Pd3Ga2 [P-3m1, trigonal] by DFT (r2SCAN) => volume 15.8 Å³ per atom
C6H2F4O2 [P21/c] by PBEsol+D3(BJ) (remark: doubtful) => hole mass (harmonic mean over directions) 8.064 m_e
Al5N3PAs [Imm2], +0.5% biaxial strain in the (010) plane by PET-OMat-S (machine-learned potential) => energy relative to the unstrained cell 0.481 meV/atom, mean in-plane stress, positive in tension 1.016 GPa
ordered Sc2S0.5Se2.5 [C2/m, monoclinic] by DFT (LDA) => density of states within about 0.2 eV of the Fermi level 0.138 states/eV per atom
Na2InBiI6 [R3, rhombohedral] by DFT (LDA) => calculated smallest direct gap 1.520 eV
CdNb2O6 (cadmium metaniobate) [C2/m, monoclinic] by PET-OMAD-S (machine-learned potential) => volume 13.2 Å³ per atom
La9Co2Sn3 [P-3m1, trigonal] by BLYP => density of states within about 0.4 eV of the Fermi level 0.905 states/eV per atom
ordered MgTe0.75S0.25 [Amm2, orthorhombic] by hybrid DFT (HSE06) => lattice constant a 4.469 Å, lattice constant b 10.89 Å, lattice constant c 10.46 Å, density 3.340 g/cm³, mean distance to the nearest neighbour 2.627 Å
C6H11NO2 [Pna2_1, orthorhombic], at 2 GPa by DFT (r2SCAN) => mean electron effective mass 1.89 electron masses
NaInTe [Cmcm, orthorhombic] by PET-OMat-S (machine-learned potential) => lowest optical phonon at the zone centre (negative if imaginary) 33.10 cm⁻¹
SnSSe [P6_3mc, hexagonal], +3% biaxial strain in the (0001) plane, other dimensions held by rev-vdW-DF2 => lowest optical phonon at the zone centre (negative if imaginary) 23.62 cm⁻¹
InGa2AlP4 [P-42m] by DFT (PBEsol) => shear modulus (Hill average) 44.32 GPa, Young's modulus (Hill average) 112.3 GPa, elastic constant C11 119.1 GPa, elastic constant C12 59.53 GPa, elastic constant C13 59.98 GPa
Cu3SbS4 [P-43m, cubic] by DFT (r2SCAN) => volume 21.5 Å³ per atom [measured: Cu3SbS4 (I-42m): volume 19.49 Å³/atom (diffraction)]
NiAg4Al5 [P3m1, trigonal], -2% biaxial strain in the (0001) plane by DFT (r2SCAN) => lattice constant a 2.823 Å, lattice constant c 22.17 Å, density 6.785 g/cm³, mean distance to the nearest neighbour 2.684 Å, shortest distance from Al to its first shell of neighbours 2.442 Å, longest distance from Al to its first shell of neighbours 2.827 Å
CoPtNi6Si8 [Pm, monoclinic], -3% biaxial strain in the (001) plane, other dimensions held by r2SCAN+rVV10 => density of states within about 0.4 eV of the Fermi level 0.248 states/eV per atom
GdNi4Ga2Al [R-3m, rhombohedral] by hybrid DFT (HSE06) => net magnetic moment 0.89 μB per atom
SrNi2P2 [I4/mmm, tetragonal] by hybrid DFT (HSE06) => bulk modulus 67 GPa
RbMgP [P4/nmm] by DFT (PBEsol) => volume 26.2 Å³ per atom
Pb2RuTaO6 [P4/mmm] by DFT (LDA) => net magnetic moment 0.03 μB per atom
InSbS2 [P4/mmm, tetragonal] by DFT (r2SCAN) => elastic constant C12 51.08 GPa, elastic constant C44 11.46 GPa, longitudinal speed of sound in a polycrystal 4.053 km/s
C3H5NS2 [P-1, triclinic], at 3 GPa by DFT (r2SCAN) => hole mass (harmonic mean over directions) 1.040 m_e
layered hexagonal MgMoN2, +3% shear strain between [11-20] and [0001] by DD-RSH-CAM => calculated smallest direct gap 2.486 eV, median energy of the optical transitions 5.996 eV
FeMnO3 [P2_1/m, monoclinic], at 8 GPa by DFT (r2SCAN) => largest spin moment on one atom 3.743 μB
MnNi6Hg [P-6m2, hexagonal], on the lattice of MnNi6Zn by DFT (PBEsol) => density of states within about 0.2 eV of the Fermi level 1.133 states/eV per atom, spin polarisation near the Fermi level -34.15 %, largest spin moment on one atom 3.087 μB
InAl4BAs6 [P3m1, trigonal] by DFT (PBEsol) => volume 22.2 Å³ per atom
SnGe5SeTe5 [Cm, monoclinic], +1.5% uniaxial strain along [001] by DFT (r2SCAN) => hole mass (harmonic mean over directions) 0.305 m_e, energy relative to the unstrained cell 1.066 meV/atom, uniaxial stress, positive in tension 0.795 GPa
Ta4CuAgGa2 [Pm, monoclinic] by PET-OMat-S (machine-learned potential) => bulk modulus 130 GPa
LaAu2Li2 [I4/mmm, tetragonal] by WC => density of states within about 0.2 eV of the Fermi level 0.485 states/eV per atom
MgHg2Be2Te5 [R3m, rhombohedral] by DFT (r2SCAN) => lattice constant a 4.369 Å, lattice constant c 108.5 Å, density 6.010 g/cm³, mean distance to the nearest neighbour 2.607 Å, shortest distance from Mg to its first shell of neighbours 2.735 Å, longest distance from Mg to its first shell of neighbours 2.794 Å
monoclinic NbTe2 [C2/m], +2.25% uniaxial strain along [010] by TASK => density of states within about 0.2 eV of the Fermi level 0.381 states/eV per atom
ordered SrSi0.5Ge0.5H6 [R-3m, rhombohedral], +2.4% biaxial strain in the (0001) plane by DD-RSH-CAM => calculated band gap 2.48 eV
K2BaSiSe4 [I-42m, tetragonal] by MACE-MPA-0 (machine-learned potential) (remark: without LO-TO splitting) => highest zone-center phonon frequency 376 cm⁻¹